First-principles data

Sc2ZrNiCu2Al3 (Amm2), +2.25% biaxial strain in the (100) plane / DFT-PBEsol / volume per atom 16.1 Å³ per atom
SrAg₂SiS₃Se (P1) / DFT-HSE06 / volume per atom 23.0 Å³ per atom
β-indium(II) selenide, uniaxial strain ∥ [0001]: -1% / PET-MAD-S 1.6+D3(BJ) (machine-learned potential) / volume per atom 29.3 Å³ per atom
Ba2PtNi3 (R-3m) / DFT-r2SCAN / volume per atom 18.7 Å³ per atom
3R graphite (carbon), uniaxial strain ∥ [0001]: +2% / DFT (LDA) / volume per atom 8.8 Å³ per atom; vs expt.: unstrained C (R-3m): volume = 8.74 Å³/atom (diffraction)
Rh₇Ni₂ (P3̄1m) / DFT-r2SCAN / volume per atom 13.2 Å³ per atom
In₃Ga₂P₂Sb₃ (C2) / PET-MAD-S 1.6 (machine-learned potential) / volume per atom 28.5 Å³ per atom
NiVO4 (Imma), +2.4% biaxial strain in the (001) plane / DFT-PBEsol (remark: doubtful) / volume per atom 9.6 Å³ per atom
B2 AgCd, (001) plane strained biaxially by +0.75% / SCAN / volume per atom 18.5 Å³ per atom; vs expt.: unstrained AgCd (Pm-3m): volume = 18.46 Å³/atom (diffraction)
SbB2NAs2 (Imm2), at 3 GPa / r2SCAN+D3(BJ) / volume per atom 14.6 Å³ per atom
Li₆Si (R3̄m) / DFT-PBEsol / volume per atom 16.1 Å³ per atom
TiIrO4 (P-421m) / DFT-r2SCAN / volume per atom 10.6 Å³ per atom
CsSnPBr₆ (P312) / vdW-DF-cx / volume per atom 39.4 Å³ per atom
monoclinic tetrabromomethane, at a pressure of 4 GPa / PET-OMAD-S+D3(BJ) (machine-learned potential) / volume per atom 22.0 Å³ per atom; vs expt.: CBr4 (C2/c) at ambient pressure: volume = 31.88 Å³/atom (diffraction)
SrTi3O7 (P21/m), -2% uniaxial strain along [100] / MACE-MPA-0 (machine-learned potential) / volume per atom 12.5 Å³ per atom
BaIrO2 (Cmcm) / DFT-HSE06 / volume per atom 17.2 Å³ per atom